First-principles data

According to DFT-r2SCAN, rutile niobium dioxide in P4_2/mnm has a density of states within about 0.2 eV of the Fermi level of 0.462 states/eV per atom.
At the DFT-PBE level, GaNiY in Pnma shows a lattice constant a of 6.899 Å, a lattice constant b of 4.305 Å and a lattice constant c of 7.303 Å.
At the DFT-PBEsol level, TiMgGeO5 in Amm2 ((010) plane strained biaxially by -1.2%) shows an electron effective mass of 1.05 electron masses.
At the DFT (LDA) level, MnFeSb in P4/nmm (on the lattice of MnFeAs) shows a density of states within about 0.4 eV of the Fermi level of 1.220 states/eV per atom and a largest spin moment on one atom of 1.626 μB.
At the DFT-PBEsol level, tetragonal perovskite barium titanate (uniaxial [001] strain of -2%) shows a calculated band gap of 1.80 eV. Experiment gives unstrained BaTiO3 (P4mm) a band gap of 3.2 eV.
According to SevenNet-0 (machine-learned potential), 2H-gallium antimonide (uniaxial [11-20] strain of -0.5%) (remark: without LO-TO splitting) has a highest zone-center phonon of 183 cm⁻¹. In the lab, unstrained GaSb (zinc blende, F-43m) shows a highest zone-centre phonon of 225.6 cm⁻¹ (Raman scattering).
According to DFT-r2SCAN, spinel CdY2S4 (at a pressure of 1.5 GPa) has a calculated smallest direct gap of 1.558 eV.
At the DFT-PBEsol level, VTiO4 in Cmmm ((010) plane strained biaxially by +1%) shows a volume of 10.2 Å³ per atom.
At the DFT-PBEsol level, SnGeO4 in Cmmm (under uniaxial strain of +4.5% in the [100] direction, other dimensions fixed) (remark: without LO-TO splitting) shows a highest zone-center phonon of 742 cm⁻¹.
According to DFT-PBEsol, a two-dimensional (2D) nanosheet of molybdenum trioxide (+1.2% equibiaxial in-plane strain) has an electron affinity of 6.70 eV.
According to DFT-r2SCAN, Ru2Pt2GeSi3 in Pm ((001) plane strained biaxially by +3%) has an energy relative to the unstrained cell of 24.71 meV/atom and a mean in-plane stress, positive in tension of 8.755 GPa.
According to SevenNet-l3i5 (machine-learned potential), Au4V in I4/m ((110) plane strained biaxially by +1.2%) has a volume of 17.5 Å³ per atom.
At the DFT-PBEsol level, Cu2CaSrO4 in P4/mmm ((001) plane strained biaxially by +0.5%) (remark: doubtful) shows a strain normal to the (001) plane of -0.312 %.
According to DFT-PBEsol, NaGeNO in Pca2_1 (sheared by +3% between the [001] and [010] axes) (remark: doubtful) has a hole mass (harmonic mean over directions) of 2.916 m_e.
According to PW91, a sheet of PtS2 (on the lattice of PtSe2) has a lowest optical phonon at the zone centre (negative if imaginary) of 262.5 cm⁻¹.
According to PET-OMat-S (machine-learned potential), TiHfCs4Cl12 in R-3m has a formation energy of -2.14 eV per atom.